Computed values

Crystal; Space group; System; Method; Result; observed
C18H12N4; P-1; -; optB88-vdW; me* 1.36 m_0; -
Mg₆Zn₄CdSi; Cmmm, #65; -; DFT (PBEsol); calculated bandgap 0.00 eV; -
HgMnSSe; Cm, #8; -; SevenNet-l3i5 (machine-learned potential); "G_VRH 11.92 GPa; Hill Young's modulus EH 33.01 GPa; Hill-averaged Poisson ratio 0.385; longitudinal wave velocity of the polycrystalline aggregate 3.313 km s⁻¹; transverse wave speed cT in a polycrystalline solid 1.433 km s⁻¹; Debye characteristic temperature from elastic data 162.2 K"; -
Nb8Mo6FeNi; Fmmm; at 12 GPa; DFT (PBEsol); average volume per atom 15.0 Å^3/atom; -
2H-niobium diselenide; -; uniaxial strain ε = +2% along [112̄0]; r²SCAN+D3(BJ); average volume per atom 22.5 Å^3/atom; unstrained NbSe2 (P63/mmc): volume 21.44 Å³/atom (diffraction)
V₂InGe; P4/mmm, #123; -; PET-OMat-S (machine-learned potential); "elastic tensor component C44 31.89 GPa; Hill-averaged Poisson ratio 0.316; longitudinal wave velocity of the polycrystalline aggregate 4.554 km s⁻¹; transverse wave speed cT in a polycrystalline solid 2.362 km s⁻¹; Debye characteristic temperature from elastic data 310.7 K"; -
GdTlS₂; R3̄m, #166; -; MS-B86bl; largest local magnetic moment (spin contribution) 6.825 μB; -
BeAs₂; C2/c, #15; -; HSE06 hybrid DFT; "shortest As nearest-neighbour distance 2.202 Å; first-shell As bond distance (max.) 2.430 Å"; -
RbAuF6; R-3; +1% biaxial strain in the (0001) plane; HSE06 hybrid DFT; calculated minimum vertical band gap 4.573 eV; -
Ba2CuFeO3S; P4/nmm; -1.2% biaxial strain in the (100) plane; r2SCAN meta-GGA; average volume per atom 16.4 Å^3/atom; -
Mo₃S₂Te₄; P3m1, #156; -; PBEsol+DMFT; "largest local d moment surviving at long times in the paramagnet 0.160 μB; largest unscreened (instantaneous) d-shell local moment 1.827 μB; quasi-particle mass in units of the bare band mass 1.150"; -
Zr₂InN; P6₃/mmc, #194; under biaxial strain of +1.6% in the (0001) plane; HSE06 hybrid DFT; calculated bandgap 0.00 eV; -